{"compound": "tetragonal intermetallic Ni5Rh4", "space_group": "I4/mmm, #139", "method": "r²SCAN", "mean atomic volume [Å³ per atom]": 12.2}
{"compound": "monoclinic titanium niobium carbide TiNb4C4", "space_group": "C2/m, #12", "method": "r²SCAN", "mean atomic volume [Å³ per atom]": 12.1}
{"compound": "12R-PbI2", "method": "r2SCAN+rVV10", "mean atomic volume [Å³ per atom]": 42.7, "measured": "volume 41.84 Å³/atom (diffraction)"}
{"compound": "rhombohedral Zn12Mg4SeS15", "space_group": "R3m, #160", "method": "r²SCAN", "mean atomic volume [Å³ per atom]": 20.5}
{"compound": "orthorhombic InCa2AsN4", "space_group": "Pmn21, #31", "method": "HSE06", "mean atomic volume [Å³ per atom]": 15.2}
{"compound": "orthorhombic lanthanum aluminum oxide La2Al4O9", "space_group": "Pbam, #55", "method": "HSE06", "mean atomic volume [Å³ per atom]": 12.1}
{"compound": "tetragonal ZnAg2GeTe4", "space_group": "I-4, #82", "method": "r2SCAN+rVV10", "mean atomic volume [Å³ per atom]": 30.0}
{"compound": "orthorhombic Cu2SiTe3", "space_group": "Imm2, #44", "method": "HSE06", "mean atomic volume [Å³ per atom]": 26.3}
{"compound": "orthorhombic intermetallic La8MnIr24Ga15", "space_group": "Cmm2, #35", "method": "r²SCAN", "mean atomic volume [Å³ per atom]": 17.6}
{"compound": "monoclinic CoSi3P3", "space_group": "P21, #4", "method": "r²SCAN", "mean atomic volume [Å³ per atom]": 15.3}
{"compound": "rhombohedral Nb3Ta2C4P", "space_group": "R-3m, #166", "system": "no spin", "method": "r²SCAN", "mean atomic volume [Å³ per atom]": 12.2}
{"compound": "monoclinic GaNdSi2O7", "space_group": "P21/c, #14", "method": "r2SCAN+rVV10", "mean atomic volume [Å³ per atom]": 11.4}
{"compound": "CsK2ScV2O8", "space_group": "P-3m1", "method": "r²SCAN", "mean atomic volume [Å³ per atom]": 16.1}
{"compound": "SmZn", "space_group": "Pm-3m", "method": "r²SCAN", "mean atomic volume [Å³ per atom]": 23.7, "measured": "volume 23.76 Å³/atom (diffraction)"}
{"compound": "orthorhombic praseodymium rhodium germanide PrRhGe", "space_group": "Pnma, #62", "method": "r²SCAN", "mean atomic volume [Å³ per atom]": 20.3}
{"compound": "cubic intermetallic Sc2OsSn", "space_group": "Fm-3m, #225", "method": "r2SCAN+rVV10", "mean atomic volume [Å³ per atom]": 18.7}
{"compound": "monoclinic LaPO4", "method": "r²SCAN", "mean atomic volume [Å³ per atom]": 12.8, "measured": "volume 12.79 Å³/atom (diffraction)"}
{"compound": "cubic calcium yttrium oxide CaY2O4", "space_group": "Fd-3m, #227", "method": "HSE06", "mean atomic volume [Å³ per atom]": 15.7}
{"compound": "ScZrN", "space_group": "P-6m2", "method": "r²SCAN", "mean atomic volume [Å³ per atom]": 15.9}
{"compound": "tetragonal potassium magnesium antimonide KMgSb", "space_group": "P4/nmm, #129", "method": "r2SCAN+rVV10", "mean atomic volume [Å³ per atom]": 31.3, "measured": "volume 31.65 Å³/atom (diffraction)"}
{"compound": "cubic Rb3PSe4", "space_group": "I-43m, #217", "method": "rev-vdW-DF2", "mean atomic volume [Å³ per atom]": 33.8}
{"compound": "orthorhombic zirconium niobium carbide Zr2NbC3", "space_group": "Pnma, #62", "method": "r²SCAN", "mean atomic volume [Å³ per atom]": 12.4}
{"compound": "monoclinic barium indium fluoride BaInF5", "space_group": "P21/c, #14", "method": "r²SCAN", "mean atomic volume [Å³ per atom]": 16.2}
{"compound": "hexagonal calcium gallium phosphide CaGa2P2", "space_group": "P63/mmc, #194", "method": "r²SCAN", "mean atomic volume [Å³ per atom]": 20.9}